Computed values

Compound, Symmetry, System, measured, Theory, Remark, Result
Sr₂CuSi₃, #191, -, -, r2SCAN, -, formation energy -0.54 eV per atom
Li3Si, Fm-3m, -, -, PBE, -, formation energy -0.22 eV per atom
Zr₃B₄S, #166, -, -, PBE, -, shear modulus 154.7 GPa; Young's modulus 369 GPa
Mn₂HfAl, #225, -, -, r2SCAN, -, calculated band gap 0.00 eV
Nb2WAu2, I4/mmm, -, -, r2SCAN, -, shear modulus 78 GPa; Young's modulus 209 GPa
Ni₂BeB₂, #65, -, -, PBE, -, volume 8.2 Å³ per atom
NdCuSe₂, #14, -, -, HSE06, 4f levels left out, calculated least direct gap 1.62 eV
Na₂AuAs, #63, -, -, r2SCAN+rVV10, -, bulk modulus 36 GPa
Ca₃Mn₅O₁₂, #146, -, -, r2SCAN, -, formation energy -2.44 eV per atom
TlFeCrF₆, #119, -, -, PBE+U, -, density 5.17 g/cm³
ScNi₂Si₃, #139, -, -, r2SCAN, -, formation energy -0.68 eV per atom
KMn₄AsSe₃, #38, -, -, r2SCAN+rVV10, -, largest atomic moment 3.98 μB; magnetisation 0.00 T; lead of parallel spins over the best other order -459 meV per magnetic atom
LuTaOTe₂, #166, -, -, r2SCAN+rVV10, -, volume 21.4 Å³ per atom
Lu₂NSeF, #156, -, -, r2SCAN, -, volume 17.0 Å³ per atom
silver aluminate, #122, -, -, PBE, -, calculated least direct gap 0.94 eV
CaCu2S2, I41/amd, -, -, HSE06, -, calculated band gap 2.80 eV
La₂V₂O₃Se₂, #139, "double counting: following, kelvin: 600", -, PBEsol+DMFT at 600 K, -, magnetic ions' share of the states at the poorer edge of that gap 82 %
K2BaO2, Cc, -, -, HSE06, -, formation energy -1.58 eV per atom
SrPa₂O₆, #139, -, -, r2SCAN, -, magnetic moment 0.00 μB per atom
magnesium thioaluminate, #82, -, "MgAl2S4 (Pnma): band gap 4.33 eV (single crystal, 13 K, optical absorption)", DD-RSH-CAM, -, calculated band gap 5.37 eV
Rb₂FeCl₄, #139, "double counting: following, kelvin: 600", -, PBEsol+DMFT at 600 K, -, magnetic ions' share of the states at the poorer edge of that gap 91 %
Ba₂Cu₄Th₃S₁₀, #42, -, -, r2SCAN, -, volume 21.8 Å³ per atom
LaOsBe₁₂, #226, -, -, r2SCAN+rVV10, -, density 4.67 g/cm³; energy above competing phases 218 meV/atom; cohesive energy 4.23 eV/atom; states at Fermi level 0.46 per eV per atom
Pb₃TaS₂, #187, -, -, PBEsol, -, logarithmic mean energy of the phonons that couple 6.4 meV; London penetration depth without defects 48 nm; coherence length without defects 73 nm; spread of the superconducting gap over the Fermi surface 86 %; product of λ and the phonons' mean square energy 147 meV²